First-principles data

With r2SCAN+D3(BJ), we obtain for Pt₄Te₃SSe₄ (No. 8) an average DOS within approximately ±0.4 eV of the Fermi level of 0.282 states/eV per atom, a frequency of the highest optical mode at Γ in the computed cell of 285.9 cm-1 and an energy relative to the composition-weighted average of PtSSe and PtTeSe in their P2/m forms of 11.80 meV atom⁻¹. With PET-MAD-S 1.6 (machine-learned potential), we obtain for MgLaCuP2 (P3m1) a K_0 of 74 GPa. Calculations on Y₂O₂Te (No. 139) with PBEsol yield a computed smallest direct gap of 2.221 eV. With BLYP, we obtain for WRuN (No. 12) (remark: doubtful: it includes the strain energy of another functional's geometry) a formation energy of 0.18 eV per atom. With PBEsol, we obtain for InAsO4 (C2221) (remark: doubtful: it relaxed to a cell whose proportions differ from the given one's by over 8%) a formation energy of -1.35 eV per atom. As measured, InAsO4 (phase not stated) has a formation enthalpy of -233.8 kcal/mol, or -1.69 eV/atom (298 K). Calculations on AlAsSiS (No. 156) with rev-vdW-DF2 yield a volume of 22.7 Å³ per atom. Calculations on HfTiGe₂O₈ (No. 82) (at a pressure of 2 GPa) with HSE06 yield a computed energy band gap of 4.35 eV. With PBEsol, we obtain for TaHfSi (No. 69) (using the TaNbSi cell parameters) an electron-phonon interaction constant lambda of 0.341 and an electron mean free path λ (300 K) of 6.559 nm. Calculations on Ti₂Ru (No. 123) with OFR2 yield an average DOS within approximately ±0.2 eV of the Fermi level of 0.864 states/eV per atom. With GW (G0W0 from HSE06), we obtain for CuHg₂AlSe₄ (No. 82) (using the CuHg₂AlS₄ cell parameters) a computed energy band gap of 1.20 eV. Calculations on Ga₃AlP₂As₂ (No. 156) (+0.8% [1-100] uniaxial strain) with HSE06 yield a computed energy band gap of 1.78 eV. With PBEsol, we obtain for MgCd3HgTe5 (R3m) a volume of 34.1 Å³ per atom. Calculations on AsSCl (P63mc) with rev-vdW-DF2 yield a lowest Γ-point phonon frequency excluding acoustic modes (imaginary reported as negative) of 27.45 cm-1. Calculations on Ti₂Nb₅ (No. 166) with r2SCAN yield a volume of 17.7 Å³ per atom. Calculations on CaLa₂Cd₃ (No. 123) with r2SCAN+SOC yield a computed energy band gap of 0.00 eV. Calculations on TiAl2 (Cmmm) (-1% biaxial strain in the (100) plane) with r2SCAN yield a volume of 15.5 Å³ per atom. Experimentally, unstrained TiAl2 (Cmmm) has a volume of 16.09 Å³/atom (diffraction). Calculations on KInTe₂ (No. 119) with r2SCANh yield a computed smallest direct gap of 1.714 eV. With PBEsol, we obtain for CsCaCuSe2 (Cmme) a formation energy of -1.10 eV per atom. Calculations on Ru (+2% [1-100] uniaxial strain) with rev-vdW-DF2 yield an average DOS within approximately ±0.2 eV of the Fermi level of 0.830 states/eV per atom, a Fermi-surface average of v_F of 6.364 10⁵ m/s, an elastic strain energy of 8.311 meV atom⁻¹ and a tension-positive uniaxial stress of 9.395 GPa. With PET-OMAD-S (machine-learned potential), we obtain for LaInGaSn (No. 47) a formation energy of -0.54 eV per atom. With PBEsol, we obtain for SiO₂ (No. 182) (+0.8% [0001] uniaxial strain) (remark: without LO-TO splitting) a highest Γ-point phonon frequency of 1224 cm-1. As measured, unstrained SiO2 (rutile (stishovite), P42/mnm) has a highest zone-centre phonon of 967 cm⁻¹ (Raman scattering). Calculations on hexagonal HgO (+0.8% [0001] uniaxial strain) with HSE06+D3 yield an elastic strain energy of 0.129 meV atom⁻¹ and a tension-positive uniaxial stress of 0.420 GPa. Calculations on SrAl2C2 (P-3m1) (+0.5% biaxial strain in the (0001) plane) with PBEsol yield a volume of 14.0 Å³ per atom. With PBEsol, we obtain for Al₃PAs₂ (No. 44) (+3% isotropic strain within the (001) plane) a volume of 22.7 Å³ per atom.